Simulation summary

formula  symmetry  functional  remark  V/N [Å^3/atom]  observed
Mg2CdPCl3  P4/mmm  PET-OMat-S (machine-learned potential)  -  21.9  -
NiCdZnSn  P3m1  SevenNet-l3i5 (machine-learned potential)  -  19.6  -
YScCu2  P4/mmm, no. 123  r²SCAN  -  18.9  -
BiSbTe3  R3m, no. 160  PET-OMAD-S+D3(BJ) (machine-learned potential)  -  30.6  -
SiO2  Pna21  BKS (force field)  doubtful: it relaxed to a cell whose proportions differ from the given one's by over 8%  14.9  SiO2 (P3221): volume = 12.56 Å³/atom (298 K, diffraction)
ZrTa2Nb3N6  Pm  r²SCAN  -  10.8  -
TiRuGe  P4/nmm  PET-MAD-S 1.6 (machine-learned potential)  -  16.1  -
In2Ga2MgCdO8  Cm, no. 8  MACE-MPA-0 (machine-learned potential)  -  12.7  -